Within PBEsol, SnSi5N8 (space group R-3m) (remark: doubtful) is found to have a directional harmonic mean hole mass ⟨1/mh*⟩⁻¹ of 0.984 m₀. YScAlN₃ (space group P3m1) was studied in GW (G₀W₀@PBE), where its calculated bandgap energy equals 1.08 eV. InGe (space group P63/mmc) was studied in rev-vdW-DF2, where its calculated bandgap energy equals 0.00 eV. Pt3Al (space group Pm-3m) was studied in MACE-MPA-0 (machine-learned potential), where its V/N equals 15.1 Å3/atom. Fe₅Cu₄Pt (space group P4/mmm) was studied in optB88-vdW (remark: doubtful: it includes the strain energy of another functional's geometry), where its formation enthalpy equals 0.12 eV atom⁻¹. Within PET-OMat-S (machine-learned potential), ZrTa2TiSi4 (space group Pmmm) is found to have a G_VRH of 48.82 GPa, a VRH-averaged elastic modulus E of 132.3 GPa, a Hill-averaged Poisson ratio of 0.354, an isotropic aggregate VP of 5.243 km/s, a transverse elastic wave velocity in the polycrystal of 2.489 km/s and a ΘD (elastic) of 329.8 K. ZnSnS₂ (space group P6̄m2) (pressure: 1 GPa) was studied in HSE06@PBE, where its calculated direct band gap equals 0.941 eV. Within BLYP+D3, ZnTe (ε_biax = +2.4% in the (001) plane) is found to have a V/N of 30.0 Å3/atom. Experimentally, unstrained ZnTe (F-43m) has a volume of 28.22 Å³/atom (diffraction). Within r²SCAN, RhCo₂Ag (space group P3m1) is found to have a net spin moment of 1.08 μB/atom. rhombohedral Ba₂BiTaO₆ (ε_biax = +1% in the (0001) plane) was studied in revTPSS, where its strain-induced change in total energy equals 2.097 meV per atom and its average of the two in-plane principal stresses (tension taken as positive) equals 2.265 GPa. Within LDA, Ba₄CaZr₅O₁₅ (space group Cmmm) is found to have a calculated direct band gap of 3.209 eV. Na₂LiSbO₄ (space group P6̄m2) ((0001)-plane biaxial strain: +1%, cell clamped out of plane) was studied in PBEsol, where its mean nearest-neighbor separation equals 2.078 Å, its shortest Sb–neighbor distance in the first coordination shell equals 1.873 Å and its maximum first-shell bond length around antimony equals 2.100 Å. Within PBEsol, Ba₂ZrTiO₆ (space group Amm2) is found to have a formation enthalpy of -3.30 eV atom⁻¹. AlBNP (space group P3m1) was studied in SevenNet-0 (machine-learned potential), where its G_VRH equals 41.77 GPa, its VRH-averaged elastic modulus E equals 112.7 GPa, its elastic constant C11 equals 184.9 GPa, its elastic constant C12 equals 91.50 GPa, its elastic constant C13 equals 89.20 GPa and its elastic constant C33 equals 212.9 GPa. Cr₄VN₅ (space group R3̄m) was studied in PBEsol (remark: doubtful), where its formation enthalpy equals -0.65 eV atom⁻¹. Within PBE, defect chalcopyrite ZnGa₂Se₄ (space group I4̄) (ε_biax = +2% in the (001) plane) is found to have a directional harmonic mean hole mass ⟨1/mh*⟩⁻¹ of 0.309 m₀. GeSi₅N₈ (space group Pm) was studied in PBE (remark: doubtful: it includes the strain energy of another functional's geometry), where its formation enthalpy equals -0.97 eV atom⁻¹. Al₃P₂As (space group P3m1) (-1.2% axial strain in the [0001] direction) was studied in GFN1-xTB (tight binding), where its strain-induced change in total energy equals 1.117 meV per atom and its uniaxial stress (tension positive) equals -1.390 GPa. C₅Si₇ (space group Cm) was studied in PBE, where its V/N equals 12.9 Å3/atom. Within r²SCAN, ZrTi6N7 (space group C2/m) (+0.8% biaxial strain in the (001) plane) is found to have a density of electronic states g(E) within roughly 0.4 eV on either side of the Fermi level of 0.411 states/eV per atom, a strain-induced change in total energy of 2.089 meV per atom and an average of the two in-plane principal stresses (tension taken as positive) of 4.448 GPa. Within PBEsol, BaCaTi₂O₆ (space group Imm2) (ε_biax = +1% in the (001) plane) is found to have an a of 5.615 Å, a unit-cell parameter b of 7.880 Å, a c of 5.609 Å, a density of 4.939 g/cc, a mean nearest-neighbor separation of 2.024 Å and a shortest O–neighbor distance in the first coordination shell of 1.864 Å. SrNb2C2 (space group P2/m) (-3% biaxial strain in the (001) plane, other dimensions held) was studied in r²SCAN, where its calculated bandgap energy equals 0.00 eV. Al₆PAs₂Sb₃ (space group Pm) was studied in PET-MAD-S 1.6 (machine-learned potential), where its formation enthalpy equals -0.41 eV atom⁻¹. Within PBEsol, TiO2 (space group P3221) (-1.6% uniaxial strain along [1-100]) is found to have a V/N of 19.6 Å3/atom. As measured, unstrained TiO2 (P42/mnm) has a volume of 10.39 Å³/atom (diffraction).